DFT results

Task: estimate the WC result for the (110) surface of zinc-blende BP [F-43m] (11.2 Å film).
Answer: ionisation energy 5.38 eV

Q: What does LDA give for Pt3Au [Pm-3m]?
A: The N(E) within ~0.4 eV of EF is 1.069 states/eV per atom.

Q: What does MACE-MPA-0 (machine-learned potential) give for Y4O3S3 [Pm]?
A: The cell volume per atom is 19.8 Å³ per atom.

Q: What does r2SCAN give for a neutral Te vacancy in a sheet of Bi2Te2S (35-atom cell)?
A: The CBM depth below vacuum is 4.39 eV.

Q: What does PBE give for Tl6TaNbSe8 [P-43m]?
A: The cell volume per atom is 32.7 Å³ per atom.

Task: estimate the PBE result for TiMo2(010) surface [Fmmm] (11.4 Å film).
Answer: E_surf 2.38 J/m²

Task: estimate the PBE result for TiWSi4 [F222].
Answer: unit cell dimension a 4.686 Å, unit-cell edge length b 8.301 Å, unit-cell edge length c 8.568 Å, density 6.857 g/cm3, mean distance to the closest neighbouring atom 2.516 Å and shortest interatomic distance 2.491 Å

Task: estimate the LDA result for TiSi(010) surface [Cmmm] (8.3 Å film).
Answer: N(E) within ~0.2 eV of EF 0.856 states/eV per atom

Task: estimate the HSE06 result for a sheet of ordered Hf0.75Ti0.25S2 [P-3m1] (3 layers).
Answer: ionisation energy 6.72 eV

Task: estimate the PBE result for a neutral P vacancy (site 3 of 4) in InGa3Al2P6 [Pmm2] (24-atom cell) (remark: doubtful: the moment doesn't fit the electron count, so bands are partly filled on this k-mesh).
Answer: computed largest gap near EF 0.208 eV and computed energy separation between the highest filled and lowest empty states 0.000 eV

Measurements on PtTe2 (P-3m1) find a = 4.026, c = 5.221 Å (Cd(OH)2 type, 293 K, X-ray powder diffraction) and a density of 9.8 g/cm³ (CdI2 type, single crystal, slightly Pt-deficient, trace S, hydrostatic weighing).
Task: estimate the PBE+D3(BJ) result for PtTe2 [P-3m1].
Answer: unit cell dimension a 4.050 Å, unit-cell edge length c 5.099 Å, density 10.32 g/cm3, mean distance to the closest neighbouring atom 2.705 Å and average distance between Te and its 3 nearest neighbours 2.705 Å

Q: What does PBE give for NbZrCN(110) surface [P4/mmm] (6.7 Å film)?
A: The vacuum work function is 2.83 eV.

Q: What does PBE give for Si-site As in Ge5Si [I-4m2] (1 in 5) (remark: doubtful)?
A: The energy of substitution is 0.34 eV.

Task: estimate the AM05 result for RhCo2Ni [Pmm2].
Answer: N(E) within ~0.4 eV of EF 1.178 states/eV per atom, spin polarisation of the electronic states near the Fermi level -39.86 % and maximum site-projected spin moment 1.835 Bohr magnetons

Q: What does r2SCAN give for CsCo2As2 [I4/mmm]?
A: The unit cell dimension a is 3.780 Å and the unit-cell edge length c is 15.07 Å.

Task: estimate the PBEsol result for CdZn2Te3(100) surface [I-4m2] (4.4 Å film).
Answer: E_surf 0.26 J/m²

Task: estimate the LDA result for the (100) surface of InGa2Sb3 [I-4m2] (6.6 Å film).
Answer: E_surf 0.62 J/m²

Task: estimate the LDA result for CoFe2 [Cmmm].
Answer: magnetization M 2.24 μ_B/atom

Task: estimate the PET-OMAD-S+D3(BJ) (machine-learned potential) result for Cd2AsI [P3m1] (remark: without LO-TO splitting).
Answer: highest Γ-point phonon frequency 225 cm-1

Task: estimate the PBE+D3(BJ) result for Se-site Bi (site 1 of 3) in W3MoS5Se3 [Cm] (1 in 6) (remark: doubtful: the moment doesn't fit the electron count, so bands are partly filled on this k-mesh).
Answer: total spin magnetic moment of the cell 0.721 Bohr magnetons and maximum site-projected spin moment 0.087 Bohr magnetons

Task: estimate the PBE result for YB2C2(101) surface [P4/mbm] (10.2 Å film).
Answer: vacuum work function 3.48 eV

Q: What does PBE give for a neutral B-on-Al antisite in AlBN2 [P3m1] (36-atom cell, from the pure elements) (remark: doubtful: it includes the strain energy of another functional's geometry)?
A: The defect formation enthalpy ΔHf is -0.05 eV.

Q: What does rev-vdW-DF2 give for Br substituting for S (site 3 of 4) in InGa3S4 [P3m1] (1 in 16) (remark: doubtful: the moment doesn't fit the electron count, so bands are partly filled on this k-mesh)?
A: The total spin magnetic moment of the cell is 0.556 Bohr magnetons and the maximum site-projected spin moment is 0.050 Bohr magnetons.

Q: What does PBEsol+D3(BJ) give for Cu2InAl3 [Fmm2]?
A: The N(E) within ~0.2 eV of EF is 0.350 states/eV per atom.

Task: estimate the HSE06@PBE result for a sheet of PbSnS2.
Answer: computed electronic band gap 1.65 eV

Q: What does PBEsol give for ordered Mg0.75Zn0.25O(110) surface [P4/mmm] (4.2 Å film)?
A: The ionisation energy is 4.89 eV.

Experimentally, MnNi3 (Pm-3m) has an ordered moment of 3.15 μB (for Mn, atomically ordered alloy, approximate value).
Task: estimate the LDA result for L12 MnNi3.
Answer: N(E) within ~0.2 eV of EF 1.289 states/eV per atom, avg. Fermi velocity vF 1.983 10⁵ m/s, spin polarisation of the electronic states near the Fermi level 20.36 % and maximum site-projected spin moment 2.797 Bohr magnetons

Q: What does PBE0 give for MgCdZn2Se2S2 [Cm] (remark: doubtful: it includes the strain energy of another functional's geometry)?
A: The mixing energy relative to MgCdZn2Se4 and MgCdZn2S4 in the Cm structure is -0.377 meV per atom.

Experimentally, the (110) surface of InP (F-43m) has a surface energy of 0.86 J/m² (single crystal, (110) face, indentation bend fracture).
Task: estimate the PET-OMAD-S (machine-learned potential) result for InP(110) surface (10.4 Å film).
Answer: E_surf 0.70 J/m²

Task: estimate the PBE+D3(BJ) result for a sheet of AuInSe2 [R3m] (3 layers).
Answer: energy of cleavage 0.38 J/m²

Q: What does rigid-ion Morse (force field) give for Zn2Ni2TiSiO8 [Imm2]?
A: The Voigt–Reuss–Hill shear modulus is 86.17 GPa, the Young's modulus (Voigt–Reuss–Hill average) is 222.5 GPa, the maximum zone-centre phonon frequency ω_max of the modelled cell is 880.7 cm-1, the mixing energy relative to Ni4TiSiO8 and Zn4TiSiO8 in the F-43m structure is 0.036 meV per atom, the Hill-averaged Poisson ratio is 0.291 and the polycrystalline P-wave velocity is 7.388 km s⁻¹.

Experiment gives ZrSiO4 (I41/amd) a volume of 10.86 Å³/atom (diffraction).
Task: estimate the SevenNet-l3i5 (machine-learned potential) result for ZrSiO4 [Cmmm].
Answer: cell volume per atom 10.7 Å³ per atom